Calculated properties

1. GdPdZn (P-62m): r2SCAN volume 20 Å³/atom
2. Nb₄Ta₄AuAg₇O₂₄ (I4mm): HSE06 volume 12 Å³/atom
3. Pd-Cu-Sn compound Pd₆CuSn₂ (C2/m): r2SCAN volume 16 Å³/atom
4. CaGa₂Sb₂ (calcium gallium antimonide) (R3̄m): r2SCAN volume 28 Å³/atom
5. Ca2Bi10O17 (P1): r2SCAN+rVV10 volume 17 Å³/atom
6. Tm-Zr compound TmZr₃ (P6₃/mmc): r2SCAN volume 25 Å³/atom
7. Mg₃Al₄Mo(HPO₄)₄(PO₄)₄·8H₂O (P1): r2SCAN volume 10 Å³/atom
8. Sr16NbV7O32 (P4/mmm): r2SCAN+U volume 14 Å³/atom
9. TiSn7O16 (Immm): r2SCAN volume 12 Å³/atom
10. BaMg2S3 (Immm): r2SCAN+rVV10 volume 23 Å³/atom
11. SmAsTe (Pnma): HSE06+D3 volume 25 Å³/atom [experimental value: volume 25.89 Å³/atom (293 K, diffraction)]
12. Sr₂CN₂F₂ (P3̄m1): r2SCAN+rVV10 volume 17 Å³/atom
13. TlMo₃Se₃ (thallium molybdenum selenide) (P6₃/m): r2SCAN volume 23 Å³/atom
14. Ba8CrRh7F40 (P-1): HSEsol volume 14 Å³/atom
15. Sn₂₄Ge₇O₄₀Se (P1): r2SCANh volume 17 Å³/atom
16. B2 AlIr: r2SCAN volume 13 Å³/atom
17. Hf-Zr-Mn-Al compound HfZr₂Mn₈Al (P3m1): r2SCAN volume 16 Å³/atom
18. ScW₇S₁₆ (scandium tungsten sulfide) (P6̄m2): HSE06+D3 volume 17 Å³/atom
19. Pt2Cd (I41/amd): r2SCAN volume 16 Å³/atom
20. TbSeO₃F (P2₁/m): HSE06 volume 17 Å³/atom
21. Ga₂LiAsSe₂ (I4̄m2): r2SCAN+rVV10 volume 23 Å³/atom
22. Cs₂GeSe₃ (C2/m): HSE06+D3 volume 36 Å³/atom
23. PbPd₈O₄₀Se₁₅ (P1): HSE06+D3 volume 15 Å³/atom
24. Ca₃₂Ti₇RuN₃₂ (calcium titanium ruthenium nitride) (P1): r2SCANh volume 16 Å³/atom